compound	space group	theory	remark	mean atomic volume [A^3/atom]	measured
Na₂PtS₂	Immm	PET-OMat-S+D3(BJ) (machine-learned potential)	-	19.1	-
palmierite-type Sr₃P₂O₈	-	DFT (r2SCAN)	-	12.8	volume = 12.76 Å³/atom (300 K, diffraction)
BiInTe3	Cm	r2SCAN+D3(BJ)	-	33.2	-
AuInSTe	Cm	GAM	doubtful: this method may have relaxed the cell to another structure than the given one	33.0	-